DFT results

G0W0@r2SCAN gives zinc-blende GaAs (F-43m) a minimum direct gap from r²SCAN-based G₀W₀ of 1.44 eV and a r2SCAN-based G0W0 direct–fundamental gap difference of 0.00 eV. In experiments on GaAs (F-43m), the band gap is 1.42 eV (zincblende, 300 K, spectroscopic ellipsometry).
G0W0@r2SCAN predicts that neodymium dititanate (P2_1) (start: r²SCAN) (remark: 4f levels left out) has a minimum direct gap from r²SCAN-based G₀W₀ of 4.93 eV and a r2SCAN-based G0W0 direct–fundamental gap difference of 0.00 eV.
G0W0@r2SCAN predicts that tungsten(IV) sulfide (R-3m) (start: r²SCAN) has a minimum direct gap from r²SCAN-based G₀W₀ of 2.43 eV and a r2SCAN-based G0W0 direct–fundamental gap difference of 0.66 eV. As measured, WS2 (P63/mmc) has a smallest direct gap of 1.97 eV (roughly, as the A exciton's energy, at an unstated temperature, by spectroscopic ellipsometry, on exfoliated multilayer flakes).
G0W0@r2SCAN gives KCd(NO2)3 (R3) a minimum direct gap from r²SCAN-based G₀W₀ of 5.65 eV and a r2SCAN-based G0W0 direct–fundamental gap difference of 0.01 eV.